{"formula": "SrPH", "sg": "R3m", "xc": "PET-OMat-S (machine-learned potential)", "ΔHf [eV per atom]": -0.77}
{"formula": "CdLa₂", "sg": "Cmcm", "xc": "PBEsol", "DOS within ~0.2 eV of EF [states/eV per atom]": 1.031}
{"formula": "magnesium telluride", "sg": "Fm3̄m", "case": "+4.5% biaxial strain in the (111) plane", "xc": "LAK", "strain energy [meV/atom]": 33.26, "mean in-plane stress σ∥ (positive = tensile) [GPa]": 4.040}
{"formula": "TiNbMoZn", "sg": "P4mm", "case": "-2% uniaxial strain along [001]", "xc": "rVV10", "calculated bandgap energy [eV]": 0.00}
{"formula": "Ni₅Sn", "sg": "Cmmm", "xc": "PBEsol+SOC", "DOS within ~0.4 eV of EF [states/eV per atom]": 1.462}
{"formula": "FrLuSe₂", "sg": "R3̄m", "case": "+0.8% biaxial strain in the (10-10) plane", "xc": "PBEsol", "average volume per atom [A^3/atom]": 31.1}
{"formula": "Ca₃SeC₃", "sg": "Cmmm", "xc": "HSE06", "calculated direct gap Eg,dir [eV]": 1.099, "hole effective mass (harmonic mean over directions) [m_e]": 0.831}
{"formula": "barium pyrophosphate", "sg": "C2/m", "xc": "PBEsol", "average volume per atom [A^3/atom]": 16.5, "lab value": "Ba2P2O7 (Pnma): volume 16.33 Å³/atom (298 K, diffraction)"}
{"formula": "VRh₃", "sg": "R3̄m", "xc": "HSE12s", "average volume per atom [A^3/atom]": 13.1, "lab value": "VRh3 (Pm-3m): volume 13.66 Å³/atom (diffraction)"}
{"formula": "Ni2AgSn", "sg": "Cmcm", "xc": "HSE06", "calculated bandgap energy [eV]": 0.00}
{"formula": "HfTi₂S₂Se₄", "sg": "P3m1", "case": "on the lattice of HfSn2S2Se4", "xc": "HISS", "calculated bandgap energy [eV]": 1.15}
{"formula": "Sc₂HfCu", "sg": "P4/mmm", "xc": "MACE-MPA-0 (machine-learned potential)", "single-crystal elastic constant C44 [GPa]": 52.09, "ν (Hill average)": 0.264, "isotropic aggregate VP [km s⁻¹]": 4.378, "isotropic aggregate VS [km s⁻¹]": 2.481, "Debye temperature from elastic constants [K]": 302.8}